double perovskite Ba2YSbO6 in Fm-3m
functional: r2SCAN+D3(BJ)
volume: 14.9 Å³ per atom

Ga2AlN3 (gallium aluminum nitride) in Imm2, ε_biax = +2% in the (001) plane
functional: M06
calculated smallest direct gap: 4.237 eV
experiment: Ga2AlN3 (alloy, P63mc): band gap = 4.09 eV (film, photoluminescence peak)

HfVO4 (hafnium vanadium oxide) in I4_1md
functional: DFT (PBEsol)
formation energy: -2.90 eV per atom

SrAl2B2O7 in R32
functional: r2SCAN meta-GGA
volume: 13.9 Å³ per atom
experiment: volume = 13.84 Å³/atom (diffraction)

ZrSiC2 in Pmn21
functional: BEEF-vdW
density of states within about 0.2 eV of the Fermi level: 0.198 states/eV per atom

CoGa2Se4 (cobalt gallium selenide) in I-42m
functional: HSE06 hybrid DFT
remark: doubtful
hole mass (harmonic mean over directions): 0.853 m_e

CuAlTe2 in R3m, +1.5% uniaxial strain along [1-100]
functional: rev-vdW-DF2
calculated band gap: 0.00 eV
experiment: unstrained CuAlTe2 (I-42d): band gap = 2.06 eV (approximate)

chalcopyrite MgSiAs2 in I-42d
functional: r2SCAN meta-GGA
volume: 23.4 Å³ per atom

SnTeS4 in P2/m
functional: r2SCAN+rVV10
lowest optical phonon at the zone centre (negative if imaginary): 54.97 cm⁻¹

Hf3TiC2N2 in Pmm2
functional: MACE-MPA-0 (machine-learned potential)
lowest optical phonon at the zone centre (negative if imaginary): 110.5 cm⁻¹

hexagonal diamond Si, shear strain of +3% between the [1-100] and [0001] directions
functional: DFT-LDA
lowest optical phonon at the zone centre (negative if imaginary): 93.78 cm⁻¹

GaTaO4 (gallium tantalum oxide) in Cmmm
functional: DFT (PBEsol)
electron effective mass: 0.60 electron masses

intermetallic VCu3 in I4/mmm, lattice fixed to that of VNi3
functional: r2SCAN+rVV10
density of states within about 0.2 eV of the Fermi level: 0.710 states/eV per atom
mean Fermi velocity: 2.383 10⁵ m/s
spin polarisation near the Fermi level: 48.98 %
largest spin moment on one atom: 1.572 μB

Y3RuZn2 in P4/mmm
functional: BEEF-vdW
remark: without LO-TO splitting
highest zone-center phonon: 191 cm⁻¹

intermetallic CaYIr4 in F-43m, ε_biax = +3% in the (001) plane
functional: HISS
density of states within about 0.2 eV of the Fermi level: 0.647 states/eV per atom
energy relative to the unstrained cell: 25.73 meV/atom
mean in-plane stress, positive in tension: 7.621 GPa

Hf4CN3 in Cmmm
functional: DFT-LDA
volume: 11.4 Å³ per atom

ZrPd2O6 in P-31m, +0.5% uniaxial strain along [1-100]
functional: r2SCAN meta-GGA
static dielectric constant: 23.0

Be2SeTe in I-42d, +2.25% biaxial strain in the (100) plane
functional: r2SCAN meta-GGA
lowest optical phonon at the zone centre (negative if imaginary): 115.4 cm⁻¹
mean electronic relative permittivity: 6.289
long-wavelength refractive index (mean over directions): 2.508

γ-TiAl in P4/mmm, -1% uniaxial strain along [001]
functional: DFT-LDA
lowest optical phonon at the zone centre (negative if imaginary): 278.8 cm⁻¹

intermetallic W6RuCo in Pm-3
functional: optB86b-vdW
density of states within about 0.2 eV of the Fermi level: 1.167 states/eV per atom

PtNi2Si4 (platinum nickel silicide) in R-3m
functional: HSE06 hybrid DFT
remark: without LO-TO splitting
highest zone-center phonon: 389 cm⁻¹

LiYSSe in R3m
functional: TPSS
electron effective mass: 0.44 electron masses

CuZnBi in F-43m, on the lattice of CuSnBi
functional: HSE06 hybrid DFT
density of states within about 0.2 eV of the Fermi level: 0.352 states/eV per atom
mean Fermi velocity: 10.12 10⁵ m/s

Ca4PAsO in I4mm
functional: HSE06 hybrid DFT
calculated smallest direct gap: 2.297 eV